First-principles data

With LDA, we obtain for Mn4PbSeTe4 in R3m a cell volume per atom of 30 Å³/atom. Calculations on ordered Sn0.5Ge0.5O in P4/nmm with vdW-DF-C09 yield a cell volume per atom of 16 Å³/atom. With r2SCAN, we obtain for BiAuCa in F-43m a cell volume per atom of 28 Å³/atom. As measured, it has a volume of 26.80 Å³/atom (diffraction). Calculations on Ca3ZnO4 in Imm2 with LDA yield an E_form of -2.7 eV per atom. Calculations on TaTiO4 in Cmmm ((100)-plane biaxial strain: +1%) with LDA yield a DOS near E_F (about ±0.2 eV) of 0.616 states/eV per atom, an electron spin polarization in an energy window around E_F of 17.10 % and a maximum site-projected spin moment of 0.227 μB. With optB88-vdW, we obtain for ordered SnSe0.5Te0.5 in R-3m a c44 of 44.80 GPa, a Poisson's ratio (Voigt–Reuss–Hill average) of 0.245, a longitudinal sound speed in the polycrystalline material of 3.718 km s⁻¹, a polycrystalline shear wave velocity of 2.162 km s⁻¹ and a Debye temperature from elastic wave velocities of 229.2 K. Calculations on Ge2InSbTe5 in Cm (in the unit cell of Ge2BiSbTe5) with PBEsol yield an average distance from each atom to its closest neighbor of 2.838 Å and an average distance from the In site to its 6 nearest neighbors of 3.028 Å. Calculations on Nb2TaAsP2 in Cm ([100] axis strained uniaxially by -1%) with PET-OMat-S (machine-learned potential) yield a cell volume per atom of 17 Å³/atom. With GFN1-xTB (tight binding), we obtain for Mo4S3Se4Te in Cm (+0.8% uniaxial strain along [010]) a calculated E_g (direct) of 1.029 eV. With CHGNet 0.3.0 (machine-learned potential), we obtain for WNa2O4 in Fd-3m ([111] axis strained uniaxially by -1.5%) an E_strained − E_unstrained of 0.502 meV/atom and a uniaxial stress σ (positive in tension) of -0.721 GPa. With PBE, we obtain for HfTiSn2O8 in I-42m a direction-averaged hole mass m_h (harmonic mean) of 3.530 mₑ. With LDA, we obtain for rock-salt SnTe in Fm-3m a cell volume per atom of 30 Å³/atom. As measured, SnTe (Fm-3m) has a volume of 31.55 Å³/atom (diffraction). Calculations on Ga7P6As in Imm2 with PBE yield a maximum distance from Ga to its first-shell neighbors of 2.470 Å. Calculations on Co8BN in P-42m with PET-OMat-S (machine-learned potential) (remark: without LO-TO splitting) yield a maximum zone-center phonon frequency (no LO-TO splitting) of 636 cm^-1. With PBEsol, we obtain for ordered Sn0.4Ge0.2Si0.4 in Imm2 (+2.4% uniaxial deformation along [100], cell otherwise fixed) a DOS near E_F (about ±0.2 eV) of 0.079 states/eV per atom, an E_strained − E_unstrained of 4.630 meV/atom and a uniaxial stress σ (positive in tension) of 2.385 GPa. With PBEsol, we obtain for Mn2BiSbO6 in R3 (+2.25% (0001) biaxial strain, out-of-plane dimension fixed) an average distance from each atom to its closest neighbor of 2.030 Å, a shortest bond length from O to its first coordination sphere of 1.960 Å and a maximum distance from O to its first-shell neighbors of 2.116 Å.